First-principles data

Crystal	Symmetry	experiment	Theory	Cell volume per atom [A^3/atom]
B19 MoIr	Pmma	volume 14.64 Å³/atom (diffraction)	vdW-DF2	16
CaZnGe	P4/nmm	-	DFT (PBEsol)	20